DFT results

Zn2SSe in R3m, (11-20) surface, 3.9 Å film; PBE; E$_{vac}$ − E$_{VBM}$ 5.9 eV
trigonal LaAl$_2$Pb$_2$ in P$\bar{3}$m1, neutral Al-site vacancy (V$_\text{Al}$), relative to the pure elements, supercell of 30 atoms; SevenNet-l3i5 (machine-learned potential); formation enthalpy -0.1 eV
monoclinic ordered Zr$_{0.4}$Ti$_{0.6}$N in C2/m, neutral N-site vacancy (V$_\text{N}$) (next to 2 Ti and 4 Zr), relative to the pure elements, supercell of 30 atoms; r2SCAN; formation enthalpy 3.4 eV
orthorhombic ordered W$_{0.5}$Mo$_{0.5}$N (1 0 0) surface in Imm2, t$_{film}$ = 4.3 Å; LDA; work function 4.3 eV
orthorhombic ordered Ge$_{0.5}$Si$_{0.5}$O$_2$ in Cmmm, Al substitutional on Si (Al$_\text{Si}$), 1 in every 4 substituted; PBEsol; a-axis length 6.122 angstrom; unit cell dimension b 6.137 angstrom; length of lattice vector c 2.805 angstrom; average distance from the dopant site to its 6 nearest neighbors 1.881 angstrom; relative change in mean atomic volume 1.863 %
hexagonal RhCo (11$\bar{2}$0) surface in P$\bar{6}$m2, t$_{film}$ = 4.0 Å; PBE; ⟨d$_{NN}$⟩ 2.410 angstrom; film thickness measured between the outermost atomic centers 2.611 angstrom; closest atom–atom distance 2.246 angstrom
monoclinic BiSb$_3$SeTe$_5$ in Cm, neutral native Sb interstitial (Sb$_\text{i}$), relative to the pure elements, supercell of 30 atoms; rSCAN (remark: doubtful: it includes the strain energy of another functional's geometry); formation enthalpy 3.1 eV
rock-salt CsCl in Fm$\bar{3}$m; HSE06; calculated energy band gap 6.1 eV [experiment: CsCl (CsCl type, Pm-3m): band gap 8.3 eV (mostly low-temperature values)]
rutile TiO2 in P42/mnm, (100) surface, 9.2 Å film; r2SCAN; E$_{vac}$ − E$_{VBM}$ 8.0 eV [experiment: TiO2 (P42/mnm): ionisation energy 8.2 eV ((110) face)]
rhombohedral Hf$_5$CN$_4$ in R$\bar{3}$m, neutral O in an interstitial position (O$_\text{i}$), relative to the pure elements, supercell of 30 atoms; PBEsol; formation enthalpy -0.5 eV
β-Co; PBEsol; electronic density of states near the Fermi level (within about 0.4 eV) 1.118 states/eV per atom; spin polarization around the Fermi energy -62.37 %; max. atomic spin moment m$_s$ 1.696 μ_B [experiment: Co (cubic close-packed (fcc), nanocrystalline, Fm-3m): ordered moment 1.8 μB (film, 21.6 nm, for Co, 300 K, SQUID magnetometry)]
Mg3ZnO4 in C2/m, (010) surface, 6.0 Å film; PBEsol; E$_{vac}$ − E$_{VBM}$ 4.8 eV
monoclinic ordered Sn$_{0.25}$Si$_{0.25}$Ge$_{0.5}$SSe in Pm, neutral Sn-on-S antisite defect (Sn$_\text{S}$) (next to 2 Ge and 1 Si), relative to the pure elements, supercell of 24 atoms; LDA (remark: doubtful: it includes the strain energy of another functional's geometry); formation enthalpy 0.2 eV
monoclinic SiO$_2$ (0 1 0) surface in Cc, t$_{film}$ = 4.4 Å; PBE; E$_{vac}$ − E$_{VBM}$ 8.3 eV [experiment: SiO2 (amorphous): ionisation energy 9.4 eV]
In2Ga3P5 in Cm; PBE; CBM effective mass 0.07 m0
trigonal GaAl$_2$As$_3$ (11$\bar{2}$0) surface in P3m1, t$_{film}$ = 10.1 Å; LDA; EA 4.6 eV
TiSi, (100) thin film, approx. thickness 10 Å, C instead of the outermost Si; PW91; work function 3.0 eV
MoSe$_2$, P substitutional on Se (P$_\text{Se}$) in a sheet, x_P = 12.5%; PBEsol; geometric thickness (center to center of the outermost atoms) 3.354 angstrom; average distance from the dopant site to its 3 nearest neighbors 2.375 angstrom; relative variation of the area per atom 0.276 %
hcp Cd in P63/mmc, Sn substituting for Cd, under +2% of biaxial strain in the (0001) plane, 1 in 36; PBE; substitution energy 0.3 eV
rhombohedral ordered Ge$_{0.5}$Si$_{0.5}$C (11$\bar{2}$0) surface in R3m, t$_{film}$ = 7.9 Å; PBE; specific surface energy 1.8 J/m²
2H-WS$_2$ in P6$_3$/mmc, Fe substitutional on W (Fe$_\text{W}$), 1 in every 8 substituted; MACE-MPA-0 (machine-learned potential) (remark: doubtful: it includes the strain energy of another functional's geometry); substitution energy 2.3 eV
alpha-Si$_3$N$_4$, neutral N-site vacancy (V$_\text{N}$) (site 2 of 4), 28-atom simulation cell; r2SCAN; net spin magnetic moment per cell 1 μ_B; max. atomic spin moment m$_s$ 0.113 μ_B
alpha-GeTe (11$\bar{2}$0) surface, t$_{film}$ = 4.2 Å; r2SCAN; E$_{vac}$ − E$_{VBM}$ 4.7 eV
GeBiSbTe4 in R3m; HSE06; calculated direct band gap 0.523 eV [experiment: GeBiSbTe4 (trigonal, R-3m): band gap 0.2 eV]
tetragonal GeSi$_5$ (1 0 0) surface in I$\bar{4}$m2, film thickness: 5.8 Å, termination: H; WC (remark: doubtful: it includes the strain energy of another functional's geometry); γ (relative to bulk and molecular H$_2$) 0.194 J/m²
tetragonal MgSb$_2$O$_6$ (1 0 0) surface in P4$_2$/mnm, t$_{film}$ = 9.4 Å; PET-OMat-S (machine-learned potential); specific surface energy 1.1 J/m²
MgCdGa4O8 in F-43m; GFN1-xTB (tight binding); bulk modulus B$_0$ 92 GPa
tetragonal AgZr$_2$ (0 0 1) surface in I4/mmm, t$_{film}$ = 6.1 Å; EAM (force field); specific surface energy 2.0 J/m²
MgS, (001) film, about 10 Å thick, with Cd for the outermost Mg; PBE; ⟨d$_{NN}$⟩ 2.616 angstrom; geometric thickness (center to center of the outermost atoms) 8.194 angstrom; substituent–host NN distance in the slab 2.616 angstrom
trigonal YMoSe$_3$ in P3m1, 2D form, 1L nanosheet; PBE+D3(BJ); net magnetic moment μ 0.2 μ_B/atom
cubic CsO$_4$Cl in F$\bar{4}$3m, neutral O-site vacancy (V$_\text{O}$), 24-atom simulation cell; HSE06@PBE; calculated maximum bandgap in the neighbourhood of the Fermi energy 6.432 eV; calculated ε(lowest unoccupied) − ε(highest occupied) 6.432 eV
ZnCl2 in P42/nmc, sheet, 5 layers; PBE+D3(BJ); cleaving energy 0.2 J/m²